DFT results

PdPt₃Ge₂Si₂ (#6), +2.4% (001) biaxial strain; revPBE; calculated band-gap energy 0.00 eV
SnGeSi₂O₈ (#143), under 6 GPa; PBEsol+D3(BJ); calculated band-gap energy 3.18 eV
Ti2Pt2SiGe (P-4m2), -3.6% uniaxial strain along [100]; GW (G₀W₀@PBEsol); calculated band-gap energy 1.05 eV
Ge₅C₃ (#38); LAK; calculated band-gap energy 0.00 eV
YBiIn2O6 (P-3m1); HSEsol; calculated band-gap energy 2.21 eV
SnPBr (P3m1), at 1 GPa; rVV10; calculated band-gap energy 0.19 eV
sillimanite (Al2SiO5) (Pnma); HSE06@PBE; calculated band-gap energy 7.08 eV [observed: band gap = 9.1 eV (single crystal, XPS valence edge plus core-level electron energy loss onset)]
Ta₂O₅ (#25), -3.6% strain along [010], no Poisson relaxation; PBEsol; calculated band-gap energy 2.17 eV [observed: unstrained Ta2O5 (phase not stated): band gap = 3.85 eV (crystalline)]
Ca2Ag3Ga3 (Pm); PBE; calculated band-gap energy 0.00 eV
ordered Si₀.₅Sn₀.₅ (#8); HSE06+D3(BJ) (remark: doubtful: the step to a band edge, which was taken from another method's bands, may not hold here); calculated band-gap energy 0.00 eV
SiC7 (P-43m); GFN1-xTB (tight binding); calculated band-gap energy 4.64 eV
HfGeO₄ (#13); PBEsol; calculated band-gap energy 3.69 eV
SnCl₄ (#13); LDA; calculated band-gap energy 1.89 eV
2H-AlN, +2.4% [112̄0] uniaxial strain; GW (G₀W₀@PBE); calculated band-gap energy 5.30 eV [observed: unstrained AlN (hexagonal, P63mc): band gap = 6.0 eV]
KCO₂ (#55), [010], [001] shear strain component = +3%; HSE06; calculated band-gap energy 4.48 eV
MgGeN₂ (#156), (0001) plane strained biaxially by +1%, remaining dimensions unchanged; HSE03; calculated band-gap energy 0.87 eV [observed: MgGeN2 (Pna21): band gap = 4.28 eV (film, optical transmittance)]